DFT results

Ba2B6O9(OH)4 (P21); vdW-DF-cx; volume per atom: 9.8 Å³ per atom; vs experimental value: volume = 9.86 Å³/atom (296 K, diffraction)
sillenite Bi12GeO20; PBE0; static k value: 43.1; vs experimental value: static permittivity = 38 (constant strain)
Y-211 (Y211); BLYP; electronic contribution to the dielectric constant: 6.04
K2O2 (Cmce); hybrid DFT (HSE06); ΔE_f: -1.03 eV atom⁻¹; vs experimental value: formation enthalpy = -494.1 kJ/mol (298.15 K)
cubic silicon diarsenide; BEEF-vdW; volume per atom: 19.2 Å³ per atom; vs experimental value: volume = 18.21 Å³/atom (diffraction)
spinel tin(IV) nitride; r2SCAN0; compression modulus: 214 GPa; vs experimental value: bulk modulus = 149 GPa (γ, spinel, equation of state)
chalcopyrite ZGP (I-42d, no. 122); revPBE; ΔE_f: -0.23 eV atom⁻¹; vs experimental value: formation enthalpy = -96.7 kJ/mol
EuIrGe3 (I4mm, no. 107); DFT (r2SCAN); ΔE_f: -0.65 eV atom⁻¹
RbTi2(PO4)3 (R-3c); PBE+D3; elastic stiffness coefficient c33: 222 GPa; elastic stiffness coefficient c44: 79.8 GPa; elastic stiffness coefficient c66: 48.2 GPa
bismuth selenoiodide (Pnma, no. 62); r2SCANh; volume per atom: 34.9 Å³ per atom; vs experimental value: volume = 32.34 Å³/atom (293 K, diffraction)
cubic potassium manganese trifluoride; BLYP; compression modulus: 56 GPa; vs experimental value: bulk modulus = 64.89 GPa (cubic perovskite, 298 K, adiabatic, from single-crystal elastic constants, ultrasonic pulse)
Ba2ZnWO6 (Fm-3m), on the r2SCAN structure; HLE17; calculated bandgap: 3.21 eV
wurtzite AlN (P63mc); DFT (r2SCAN); static k value: 8.2; vs experimental value: static permittivity = 9 (approximate)
MnGeAs2 (I-42d); DFT-LDA; volume per atom: 21.4 Å³ per atom
C15 YRh2; DFT (r2SCAN); ΔE_f: -0.78 eV atom⁻¹; vs experimental value: formation enthalpy = -196.2 kJ/mol (powder, direct synthesis calorimetry at 1473 K)
pyrite-type NiSe2 (Pa-3); DFT (r2SCAN); volume per atom: 18.3 Å³ per atom; vs experimental value: volume = 17.67 Å³/atom (diffraction)